{"compound": "SrSiP2", "space_group": "#15", "method": "HSE06", "calculated min. direct gap [eV]": 1.61, "calculated band gap with SOC [eV]": 1.57}
{"compound": "SrPd5(10-11) slab", "space_group": "#191", "method": "r2SCAN", "E_surf [J/m²]": 1.4}
{"compound": "SrPb2TeSe2(0001) slab", "space_group": "#164", "method": "r2SCAN+rVV10", "E_surf [J/m²]": 0.5}
{"compound": "LaNi2Ir3(10-12) slab", "space_group": "#191", "system": "without spin polarization", "method": "PBEsol", "electron work function [eV]": 4.1}
{"compound": "SrTeO4", "space_group": "#60", "method": "r2SCAN", "magnetic moment per atom [μB/atom]": 0.0}
{"compound": "Mg2Cu3Ga", "space_group": "#213", "method": "r2SCAN", "cell volume per atom [Å³/atom]": 15}
{"compound": "TmCu3I3Br3", "space_group": "#162", "method": "r2SCAN", "bulk modulus [GPa]": 12}
{"compound": "Ca2La2Mn2O9", "space_group": "P321", "method": "HSE06", "formation energy [eV atom⁻¹]": -2.7}
{"compound": "AgMg8Cd7Te16(100) slab", "space_group": "#1", "system": "slab: large", "method": "BEEF-vdW, on RPBE's structures", "BEEF-vdW chlorine adsorption energy E_ads [eV]": -0.56}
{"compound": "fluorite-type PtAl2", "method": "r2SCAN", "root mean square Fermi velocity [10⁵ m/s]": 10.79, "plasma frequency along the a axis [eV]": 8.19, "plasma energy along the b direction [eV]": 8.19, "plasma frequency along the c axis [eV]": 8.19}
{"compound": "K2Ba10Sb(BO3)6I", "space_group": "I4/mcm", "system": "interstitial H", "method": "the study of a defect (r2SCAN, against HSE06's band edges)", "E_f(defect) at E_F = (E_V + E_C)/2 for the most favorable chemical potentials [eV]": 0.06}
{"compound": "PdPtGaAl(102) slab", "space_group": "#4", "method": "r2SCAN", "E_surf [J/m²]": 1.4}
{"compound": "Mg2OTe", "space_group": "#129", "method": "r2SCAN", "calculated VBM–CBM gap [eV]": 2.4}
{"compound": "KLiAgSbS4", "space_group": "#82", "method": "r2SCAN+rVV10", "bulk modulus [GPa]": 33}
{"compound": "Cs3Mo5RuSb3Se3", "space_group": "Amm2", "method": "r2SCAN+rVV10", "bulk modulus [GPa]": 29}
{"compound": "La2NiTiO6", "space_group": "P21/c", "method": "r2SCAN", "largest site-resolved magnetic moment [μB]": 1.63, "μ_0M_s [T]": 0.00, "energetic preference for ferromagnetism over the lowest-lying alternative ordering [meV per magnetic atom]": -11, "experiment": "ordered moment 2.05 μB (for Ni, 1.5 K, neutron powder diffraction)"}